Task: estimate the PBE+D3(BJ) result for Cd2STe [P3m1] (remark: without LO-TO splitting).
Answer: highest phonon wavenumber at q = 0 (without LO–TO splitting) 257 cm^-1

Q: What does SevenNet-l3i5 (machine-learned potential) give for B1 chromium(III) nitride (remark: not the ground state)?
A: The atomic volume is 9.0 Å³/atom.
Measurements on it find a volume of 8.92 Å³/atom (diffraction).

Q: What does DFT (PBE) give for AgInO6Zr2 [I-42m]?
A: The calculated bandgap is 1.03 eV.

Q: What does r2SCAN meta-GGA give for HfNiSi4Ti2 [Pm] (+1.5% isotropic strain within the (100) plane)?
A: The largest Ti–ligand distance in the first coordination shell is 2.772 angstrom and the lattice strain Δd/d0 of the (100) planes is -1.166 %.